C16H22F4I2N2 (P-1): calculated and measured properties

Volume: calculated: r2SCAN+rVV10 9.65 Å³/atom | expt.: 10.30 Å³/atom (293 K, diffraction)